Computed values

[SCAN+rVV10] CrHfF6 [I4/mmm], spins ferromagnetic: total magnetic moment per atom = 0.50 μ_B/atom
[HSE06] ordered PbS0.25Se0.75 [C2/m, No. 12]: theoretical smallest valence-to-conduction band gap at the same k-point = 0.842 eV
[LDA] ordered Zr0.5Ti0.5O2 [P2/c, No. 13], (010) plane strained biaxially by -3%: theoretical smallest valence-to-conduction band gap at the same k-point = 3.392 eV; vs measured: unstrained Zr0.5Ti0.5O2 (alloy, Pbcn): band gap = 3.65 eV (diffuse reflectance at room temperature)
[SevenNet-0 (machine-learned potential)] Sr6CSeCl6 [P4/mmm, No. 123] (remark: without LO-TO splitting): maximum zone-center phonon frequency (no LO-TO splitting) = 428 1/cm
[MACE-MPA-0 (machine-learned potential)] Hg2ZnTe3 [I4/mmm, No. 139]: shear modulus (VRH average) = 14.54 GPa, modulus of elasticity (Hill average) = 39.11 GPa, second-order elastic constant C11 = 64.30 GPa, second-order elastic constant C12 = 36.05 GPa, second-order elastic constant C13 = 29.62 GPa, second-order elastic constant C33 = 59.75 GPa
[HSE12s] ordered SnSe0.75Te0.25, 2D form: theoretical band-gap energy = 1.38 eV
[AM05] CrWN2 [Pmm2, No. 25], (001) plane strained biaxially by -1.6%: density of states within about 0.2 eV of the Fermi energy = 0.606 states/eV per atom, average Fermi velocity = 3.372 10⁵ m/s
[r²SCAN] Hf2Nb2WC5 [R3m, No. 160]: theoretical band-gap energy = 0.00 eV
[rMS-RPBEl] Al2TeS4 [C2/m], +3% shear strain between [010] and [100]: theoretical band-gap energy = 1.90 eV
[r²SCAN] La2Co4MgZn [Amm2, No. 38]: density of states within about 0.2 eV of the Fermi energy = 0.737 states/eV per atom, spin polarization around the Fermi energy = -15.32 %, highest spin magnetic moment among all atomic sites = 1.612 μ_B
[r²SCAN] CsTaSb2O8 [C2/m, No. 12] (remark: doubtful: two programs disagree under PBEsol): imaginary refractive index (193 nm) = 0.917
[SOGGA11] LaCrCl2F4 [I4/mmm, No. 139], (001) plane strained biaxially by -1%: highest spin magnetic moment among all atomic sites = 2.769 μ_B, magneto-crystalline anisotropy energy per atom (positive values indicate an easy axis) = 0.003 meV per atom, MAE per unit volume (positive for easy-axis anisotropy) = 0.023 MJ/m³, orbital moment m_orb of the most strongly magnetic element = -0.044 μ_B